First-principles data

vdW-DF-cx predicts that WMoSTe3 in Pmc21 (+2% biaxial strain in the (001) plane) has a calculated E_g of 0.43 eV. GGA-PBE gives orthorhombic Pt₂TaSi in Pmc2₁, No. 26 (-0.75% strain applied along the [001] axis) a lattice constant a of 4.499 Å, a unit cell dimension b of 5.075 Å, a c-axis length of 5.565 Å, a ρ_calc of 15.66 g/cm^3, an average distance from each atom to its closest neighbor of 2.535 Å and a smallest first-neighbour distance of platinum of 2.460 Å. GGA-PBEsol gives monoclinic ordered CdS₀.₂₅Se₀.₅Te₀.₂₅ in Pm, No. 6 (under biaxial strain of +2% in the (001) plane, other dimensions fixed) a mean biaxial stress (tension positive) of 2.062 GPa. MACE-MPA-0 (machine-learned potential) gives monoclinic ordered YScAl₀.₅In₀.₅As₃ in P2/m, No. 10 a Voigt–Reuss–Hill shear modulus of 32.87 GPa, an E_VRH of 86.24 GPa, a ν (Hill average) of 0.312, a longitudinal wave speed c_L in a polycrystal of 4.761 km/s, a S-wave velocity of the polycrystalline material of 2.489 km/s and a Θ_D (elastic) of 294.0 K. r2SCAN meta-GGA gives SnSi7C8 in P3m1 (-1.2% biaxial strain in the (0001) plane) a cell volume per atom of 10.8 Å3/atom. MACE-MPA-0 (machine-learned potential) gives rhombohedral InAlS₃ in R32, No. 155 a Voigt–Reuss–Hill shear modulus of 29.83 GPa, an E_VRH of 79.89 GPa, an elastic constant C11 of 129.9 GPa, an elastic constant C12 of 70.62 GPa, an elastic constant C13 of 52.61 GPa and an elastic constant C33 of 133.9 GPa. rev-vdW-DF2 predicts that hexagonal BAs in P6₃/mmc, No. 194 (+1.5% strain applied along the [112̄0] axis) (remark: without LO-TO splitting) has a top zone-centre optical mode of 807 cm⁻¹. As measured, unstrained BAs (zinc blende, F-43m) has a highest zone-centre phonon of 697.7 cm⁻¹ (single crystal, Raman spectroscopy). GGA-PBE predicts that rhombohedral TaWSi₂ in R3̄m, No. 166 has a ρ_calc of 10.62 g/cm^3, an average distance from each atom to its closest neighbor of 2.527 Å, a lattice constant a of 3.613 Å, a c-axis length of 17.47 Å and an average of the 6 shortest interatomic distances from the Si site of 2.544 Å. GGA-PBEsol gives tetragonal MoAg in P4/mmm, No. 123 a DOS within ~0.2 eV of E_F of 0.685 states/eV per atom, a ⟨v_F⟩ of 5.895 10⁵ m/s, an elastic constant C11 of 413.7 GPa, an elastic constant C12 of 97.11 GPa, an elastic constant C13 of 135.9 GPa and an elastic constant C33 of 261.1 GPa. PBE+D3(BJ) gives trigonal SiSe₂ in P3̄m1, No. 164 a cell volume per atom of 20.9 Å3/atom. As measured, SiSe2 (Ibam) has a volume of 28.28 Å³/atom (diffraction). PW91 gives tetragonal Tl₂Te₅ in I4/m, No. 87 (remark: without LO-TO splitting) a top zone-centre optical mode of 140 cm⁻¹. GGA-PBEsol predicts that Ni has a cell volume per atom of 10.4 Å3/atom. As measured, it has a volume of 10.94 Å³/atom (diffraction). MACE-MPA-0 (machine-learned potential) predicts that rhombohedral ordered In₀.₅Ga₀.₅As₀.₅Sb₀.₅ in R3m, No. 160 (under biaxial strain of +3.6% in the (0001) plane, other dimensions fixed) (remark: without LO-TO splitting) has a top zone-centre optical mode of 190 cm⁻¹. LAK gives Pd3Si2 in P-6m2 (remark: doubtful: it relaxed to a cell whose proportions differ from the given one's by over 8%) a DOS within ~0.2 eV of E_F of 0.357 states/eV per atom. PBE+D3(BJ) gives hexagonal GaAs in P6₃/mmc, No. 194 a cell volume per atom of 19.0 Å3/atom. In experiments on GaAs (F-43m), the volume is 22.59 Å³/atom (diffraction). PET-MAD-S 1.6 (machine-learned potential) gives rhombohedral ordered AlP₀.₅As₀.₅ in R3m, No. 160 a cell volume per atom of 21.7 Å3/atom. PET-OMat-S (machine-learned potential) predicts that rhombohedral PbSi₄C₅ in R3m, No. 160 ((0001)-plane biaxial strain: -3.6%) has a cell volume per atom of 11.2 Å3/atom. r²SCAN+rVV10 gives orthorhombic GeF₂ in P2₁2₁2₁, No. 19 a unit cell dimension b of 5.104 Å and a ρ_calc of 4.114 g/cm^3. In the lab, GeF2 (P212121) shows a = 4.682, b = 5.158, c = 8.312 Å (diffraction, on the paper's own axes) and a density of 3.64 g/cm³ (orthorhombic, 298 K). SevenNet-0 (machine-learned potential) gives orthorhombic TiVO₄ in Cmmm, No. 65 a cell volume per atom of 10.5 Å3/atom. MACE-MPA-0 (machine-learned potential) predicts that tetragonal RbCuO in I4/mmm, No. 139 (input structure in space group I4/m) has a relative energy vs. the I4/mmm polymorph of 0.00 meV per atom. GFN1-xTB (tight binding) gives cubic ordered Sn₀.₁₂₅Si₀.₃₇₅Ge₀.₅ in P4̄3m, No. 215 a lowest zone-centre optic mode frequency (negative when imaginary) of 52.32 cm⁻¹. r2SCAN meta-GGA gives β-Fe₂PO₅ in I4₁/amd, No. 141 (-0.8% strain applied along the [001] axis) a total magnetic moment per atom of 0.00 μB/atom. DFT-LDA gives trigonal ordered Ge₀.₅Si₀.₅O₂ in P3̄m1, No. 164 (remark: doubtful: it includes the strain energy of another functional's geometry) a ΔE_f of -2.30 eV per atom. r2SCAN meta-GGA gives tetragonal YGaAl₂N₄ in P4̄2m, No. 111 a calculated minimum direct band gap of 2.997 eV.